First-principles data

According to PBEsol, TiW (space group P21/m, No. 11) has a unit-cell edge length a of 2.746 Å, a b of 4.463 Å, a cell length c of 5.228 Å, a density ρ of 12.22 g cm⁻³, a nearest-neighbor distance averaged over all atoms of 2.695 Å and an angle β between the conventional lattice vectors a and c of 100.7 °.
According to PBE+U, Pd2VO4 (space group P42/mbc) has a unit-cell edge length a of 7.515 Å and a cell length c of 7.492 Å.
At the PBE level, InGa5N6 (space group Cm, No. 8) (+1% biaxial strain in the (001) plane) shows a unit-cell edge length a of 12.24 Å, a b of 3.306 Å, a cell length c of 7.746 Å, a density ρ of 6.014 g cm⁻³, a nearest-neighbor distance averaged over all atoms of 1.984 Å and a shortest N–X distance (X in the first shell) of 1.941 Å.
At the PBE level, ordered GaP0.25As0.75 (space group Amm2, No. 38) shows a unit-cell edge length a of 4.022 Å, a b of 8.045 Å, a cell length c of 11.37 Å, a density ρ of 4.826 g cm⁻³ and a nearest-neighbor distance averaged over all atoms of 2.440 Å.
At the PBEsol level, Mn3Fe3Ge2 (space group P-6m2, No. 187) (-3% uniaxial strain along [0001]) shows a unit-cell edge length a of 5.136 Å, a cell length c of 3.960 Å, a density ρ of 8.768 g cm⁻³, a nearest-neighbor distance averaged over all atoms of 2.456 Å, a shortest Mn–X distance (X in the first shell) of 2.439 Å and a longest Mn–neighbour distance in the first coordination sphere of 2.678 Å.
At the PBE level, Cd2SnGeO6 (space group R3, No. 146) (at 12 GPa) shows a unit-cell edge length a of 5.387 Å, a cell length c of 13.13 Å, a density ρ of 7.731 g cm⁻³, a nearest-neighbor distance averaged over all atoms of 1.969 Å, a shortest Sn–X distance (X in the first shell) of 2.048 Å and a longest Sn–neighbour distance in the first coordination sphere of 2.049 Å.
According to PBE, ordered TiSi0.5Ge0.5 (space group C2/m, No. 12) (+2.4% biaxial strain in the (001) plane) has a unit-cell edge length a of 4.545 Å, a b of 3.767 Å, a cell length c of 7.442 Å, a density ρ of 5.154 g cm⁻³, a nearest-neighbor distance averaged over all atoms of 2.621 Å and a shortest Ti–X distance (X in the first shell) of 2.594 Å.
At the r2SCAN level, ZrNb2N3 (space group Immm, No. 71) shows a unit-cell edge length a of 3.152 Å, a b of 4.440 Å, a cell length c of 9.626 Å, a density ρ of 7.866 g cm⁻³, a nearest-neighbor distance averaged over all atoms of 2.205 Å and a shortest Zr–X distance (X in the first shell) of 2.208 Å.
At the PBE level, Ni2Ge (space group Pnma) (-1% biaxial strain in the (100) plane) shows a unit-cell edge length a of 5.235 Å, a b of 3.798 Å, a cell length c of 7.214 Å, a density ρ of 8.800 g cm⁻³, a nearest-neighbor distance averaged over all atoms of 2.382 Å and a shortest Ni–X distance (X in the first shell) of 2.361 Å.
According to PBE, InGaS3 (space group C2/m) has a unit-cell edge length a of 16.81 Å, a b of 3.798 Å, a cell length c of 7.221 Å, a density ρ of 4.131 g cm⁻³, a nearest-neighbor distance averaged over all atoms of 2.364 Å and an angle β between the conventional lattice vectors a and c of 101.7 °.
According to PBEsol, alpha-Ta2C has a unit-cell edge length a of 3.097 Å, a cell length c of 4.925 Å, a density ρ of 15.18 g cm⁻³ and a nearest-neighbor distance averaged over all atoms of 2.180 Å. Experimentally, it has a = 3.1, c = 4.93 Å (hexagonal) and a density of 15.04 g/cm³ (X-ray).
According to PBE, VCr3N4 (space group Pmmm, No. 47) (remark: not the ground state; doubtful) has a unit-cell edge length a of 2.950 Å, a b of 4.145 Å, a cell length c of 5.822 Å, a density ρ of 6.134 g cm⁻³ and a nearest-neighbor distance averaged over all atoms of 2.058 Å.
According to PBE+U, Eu2Re3Os (space group P63/mmc, No. 194) has a unit-cell edge length a of 5.426 Å and a cell length c of 9.050 Å.
At the r2SCAN level, ZrTiSi4 (space group F222) shows a unit-cell edge length a of 4.952 Å, a b of 8.490 Å, a cell length c of 8.769 Å, a density ρ of 4.530 g cm⁻³, a nearest-neighbor distance averaged over all atoms of 2.596 Å and a shortest Si–X distance (X in the first shell) of 2.575 Å.
According to r2SCAN, HfZrMo2N4 (space group Pmm2, No. 25) (+2% biaxial strain in the (001) plane) has a unit-cell edge length a of 3.057 Å, a b of 5.677 Å, a cell length c of 5.141 Å, a density ρ of 9.635 g cm⁻³, a nearest-neighbor distance averaged over all atoms of 2.219 Å and a shortest N–X distance (X in the first shell) of 2.201 Å.
According to PBE+D3(BJ), BiVSe4 (space group P-6m2) (+1.5% biaxial strain in the (0001) plane) has a unit-cell edge length a of 3.553 Å, a cell length c of 12.81 Å, a density ρ of 6.826 g cm⁻³, a nearest-neighbor distance averaged over all atoms of 2.720 Å, a shortest Se–X distance (X in the first shell) of 2.555 Å and a longest Se–neighbour distance in the first coordination sphere of 2.885 Å.
At the PBE level, CuO2 (space group Cmcm, No. 63) shows a unit-cell edge length a of 3.008 Å, a b of 10.19 Å, a cell length c of 3.782 Å, a density ρ of 5.476 g cm⁻³, a nearest-neighbor distance averaged over all atoms of 1.970 Å and a shortest distance between copper and a neighbouring atom of 1.963 Å.
At the PBE level, BaCuF4 (space group Cmc21, No. 36) (+3% biaxial strain in the (001) plane) shows a unit-cell edge length a of 4.427 Å, a b of 15.08 Å, a cell length c of 5.605 Å, a density ρ of 4.913 g cm⁻³, a nearest-neighbor distance averaged over all atoms of 2.131 Å and a shortest Cu–X distance (X in the first shell) of 1.964 Å. Experimentally, BaCuF4 (Cmc21) has a = 4.476, b = 13.972, c = 5.551 Å (diffraction, on the paper's own axes).
According to PBE+U, Rb4MnGe2O7 (space group P-1) has a unit-cell edge length a of 6.606 Å, a b of 7.187 Å and a cell length c of 7.384 Å.
According to rev-vdW-DF2, Mo3VS2Te6 (space group Pmm2) has a unit-cell edge length a of 3.452 Å, a b of 13.80 Å, a cell length c of 5.969 Å, a density ρ of 6.822 g cm⁻³, a nearest-neighbor distance averaged over all atoms of 2.603 Å and a shortest Te–X distance (X in the first shell) of 2.653 Å.
At the PBEsol level, ZrTiSiGe (space group Pm, No. 6) (-0.75% biaxial strain in the (001) plane) shows a unit-cell edge length a of 5.153 Å, a b of 3.718 Å, a cell length c of 6.842 Å, a density ρ of 6.076 g cm⁻³, a nearest-neighbor distance averaged over all atoms of 2.564 Å and a shortest Zr–X distance (X in the first shell) of 2.638 Å.
According to PBE, Hf3ZrN4 (space group Cmmm) has a unit-cell edge length a of 6.441 Å, a b of 9.099 Å, a cell length c of 3.216 Å, a density ρ of 12.03 g cm⁻³, a nearest-neighbor distance averaged over all atoms of 2.258 Å and a shortest N–X distance (X in the first shell) of 2.241 Å.
According to PBE+D3(BJ), CdI2-type SnSe2 has a unit-cell edge length a of 3.842 Å, a cell length c of 6.009 Å, a density ρ of 5.982 g cm⁻³, a nearest-neighbor distance averaged over all atoms of 2.731 Å, a shortest Se–X distance (X in the first shell) of 2.731 Å and a longest Se–neighbour distance in the first coordination sphere of 2.731 Å. In experiments on it, a = 3.83 Å (CdI2-type layered, single crystal, HRTEM) and the density is 6.01 g/cm³ (trigonal).
According to PBE, Pb4SnSe5 (space group I4/mmm, No. 139) (+0.8% uniaxial strain along [001]) has a unit-cell edge length a of 4.373 Å, a cell length c of 31.19 Å, a density ρ of 7.473 g cm⁻³, a nearest-neighbor distance averaged over all atoms of 3.082 Å, a shortest Se–X distance (X in the first shell) of 3.058 Å and a longest Se–neighbour distance in the first coordination sphere of 3.171 Å.
At the PBE level, K2TaNbS6 (space group P4/m) (at 6 GPa) shows a unit-cell edge length a of 6.577 Å, a cell length c of 4.860 Å, a density ρ of 4.300 g cm⁻³ and a nearest-neighbor distance averaged over all atoms of 2.520 Å.
At the PBEsol level, Hf2WTi2C5 (space group R3m, No. 160) shows a unit-cell edge length a of 3.132 Å, a cell length c of 38.37 Å, a density ρ of 10.65 g cm⁻³, a nearest-neighbor distance averaged over all atoms of 2.195 Å, a shortest W–X distance (X in the first shell) of 2.178 Å and a longest W–neighbour distance in the first coordination sphere of 2.187 Å.
At the PBEsol level, CuAgBr2 (space group R3m, No. 160) shows a unit-cell edge length a of 4.067 Å, a cell length c of 21.05 Å, a density ρ of 5.472 g cm⁻³, a nearest-neighbor distance averaged over all atoms of 2.477 Å, a shortest Cu–X distance (X in the first shell) of 2.420 Å and a longest Cu–neighbour distance in the first coordination sphere of 2.459 Å.
According to PBEsol, Li2PbSi (space group P63/mmc, No. 194) has a unit-cell edge length a of 4.841 Å, a cell length c of 8.561 Å, a density ρ of 4.762 g cm⁻³, a nearest-neighbor distance averaged over all atoms of 2.796 Å, a shortest Si–X distance (X in the first shell) of 2.795 Å and a longest Si–neighbour distance in the first coordination sphere of 3.125 Å.
According to PBE, HfZr2VN4 (space group Pmm2) (no spin) has a unit-cell edge length a of 3.173 Å, a b of 4.500 Å, a cell length c of 6.329 Å, a density ρ of 8.597 g cm⁻³ and a nearest-neighbor distance averaged over all atoms of 2.198 Å.
According to PBEsol, Ag2In2SeTe3 (space group C2) (-1.2% biaxial strain in the (001) plane) has a unit-cell edge length a of 13.79 Å, a b of 6.264 Å, a cell length c of 6.402 Å, a density ρ of 6.072 g cm⁻³, a nearest-neighbor distance averaged over all atoms of 2.657 Å and a shortest Te–X distance (X in the first shell) of 2.723 Å.
At the PBE level, Sn3GeSi2N8 (space group Pm, No. 6) shows a unit-cell edge length a of 8.285 Å, a b of 3.203 Å, a cell length c of 8.354 Å, a density ρ of 5.080 g cm⁻³, a nearest-neighbor distance averaged over all atoms of 1.845 Å and an angle β between the conventional lattice vectors a and c of 118.3 °.
According to PBE, CrCTe (space group Pmn21, No. 31) (-2% biaxial strain in the (010) plane) has a unit-cell edge length a of 3.326 Å, a b of 4.813 Å, a cell length c of 5.673 Å, a density ρ of 7.008 g cm⁻³, a nearest-neighbor distance averaged over all atoms of 2.065 Å and a shortest C–X distance (X in the first shell) of 2.012 Å.